SevenNet-0+D3(BJ) (machine-learned potential) run on ZnCd2O3 in Cmc2_1, No. 36 finished: shear modulus (Hill average) = 22.13 GPa, Young's modulus (Hill average) = 62.27 GPa, highest zone-centre vibration of the computed cell = 506.3 cm⁻¹, energy of mixing from ZnO and CdO in the P63mc structure = -1.565 meV/atom, Poisson's ratio (Hill average) = 0.407, longitudinal speed of sound in a polycrystal = 4.752 km/s
vdW-DF-cx run on PtIn2 in I4/mcm, No. 140 (remark: doubtful) finished: density of states within about 0.2 eV of the Fermi level = 0.378 states/eV per atom
LDA run on Sr2SnS4 in P2_1/m, No. 11 finished: volume = 25.3 Å³ per atom; vs observed: Sr2SnS4 (Ama2): volume = 26.61 Å³/atom (diffraction)
r²SCAN+rVV10 run on MgYScHfO6 in R3, No. 146 finished: volume = 12.0 Å³ per atom
r²SCAN run on Al5As2P3 in R3m finished: lowest optical phonon at the zone centre (negative if imaginary) = 64.30 cm⁻¹, mean electronic relative permittivity = 7.660, long-wavelength refractive index (mean over directions) = 2.768, birefringence (extraordinary less ordinary index) = 0.000
HSE06 run on HgGeS in P3m1, No. 156, +2.4% biaxial strain parallel to (0001), zero out-of-plane strain finished: calculated band gap = 1.11 eV
r²SCAN+D3(BJ) run on InGaSSe in R3m, No. 160 finished: lattice constant a = 3.798 Å, lattice constant c = 48.67 Å, density = 4.845 g/cm³, mean distance to the nearest neighbour = 2.492 Å
PBEsol run on TiVWN3 in P-6, No. 174 finished: density of states within about 0.2 eV of the Fermi level = 0.090 states/eV per atom, shear modulus (Hill average) = 267.8 GPa, Young's modulus (Hill average) = 640.7 GPa, elastic constant C11 = 660.9 GPa, elastic constant C12 = 189.7 GPa, elastic constant C13 = 143.2 GPa
r²SCAN run on RbMgAgTe2 in I-4m2, +1% uniaxial strain along [001] finished: mean transverse strain = -0.194 %
LDA run on IrCu7 in P4/mmm finished: density of states within about 0.2 eV of the Fermi level = 0.454 states/eV per atom
PBEsol run on Ba2SrCaC4O12 in Pm (remark: doubtful) finished: electron effective mass = 1.59 electron masses
HSE12 run on SrPd7 in Fm-3m finished: lowest optical phonon at the zone centre (negative if imaginary) = 82.06 cm⁻¹
LDA run on CoNiSn4 in P4/mmm, No. 123 finished: volume = 18.9 Å³ per atom
HSE06 run on Hf2SnN in R-3m, No. 166 finished: calculated band gap = 0.00 eV
r²SCAN run on wurtzite ZnTe in P6_3mc, No. 186 finished: lattice constant a = 4.312 Å, lattice constant c = 7.101 Å, density = 5.605 g/cm³, mean distance to the nearest neighbour = 2.647 Å, shortest distance from Te to its first shell of neighbours = 2.647 Å, longest distance from Te to its first shell of neighbours = 2.652 Å; vs observed: a = 4.31, c = 7.09 Å (hexagonal high-temperature form, high-temperature form, above 430 C); ZnTe (cubic, F-43m): density = 5.636 g/cm³ (single crystal, 298 K)
DD-r²SCANH+SOC run on chalcopyrite-type ZnSnP2, +2.4% biaxial strain parallel to (100), zero out-of-plane strain finished: calculated band gap = 1.35 eV; vs observed: unstrained ZnSnP2 (I-42d): band gap = 1.45 eV (298 K)
LDA run on Sr2CuSi in R3m, No. 160 finished: density of states within about 0.2 eV of the Fermi level = 0.830 states/eV per atom
PBEsol run on Si4GeSn3 in R3m, +2% biaxial strain in the (0001) plane finished: volume = 26.0 Å³ per atom
HSE06 run on MnFe2Si in Fm-3m finished: magnetic moment = 2.22 μB per atom; vs observed: saturation moment per atom = 0.525 μB (magnetization)
PET-OMAD-S (machine-learned potential) run on InGaN2 in P3m1, No. 156, uniaxial strain ∥ [0001]: -1% (remark: without LO-TO splitting) finished: highest zone-center phonon = 646 cm⁻¹
PBEsol run on Ti2ZrN3 in I4/mmm, No. 139 finished: elastic constant C33 = 567.2 GPa, elastic constant C44 = 143.1 GPa, Poisson's ratio (Hill average) = 0.237, longitudinal speed of sound in a polycrystal = 9.095 km/s, transverse speed of sound in a polycrystal = 5.339 km/s, elastic Debye temperature = 810.3 K
r²SCAN run on BaSr2ZrAl2O9 in P-3m1, -0.5% biaxial strain in the (0001) plane (remark: without LO-TO splitting) finished: highest zone-center phonon = 782 cm⁻¹
HSE06 run on In6P5As in C222, No. 21 finished: calculated smallest direct gap = 1.177 eV
HSE06 run on Ni2AgZn in P4/mmm, No. 123, pressurized to 6 GPa finished: calculated band gap = 0.00 eV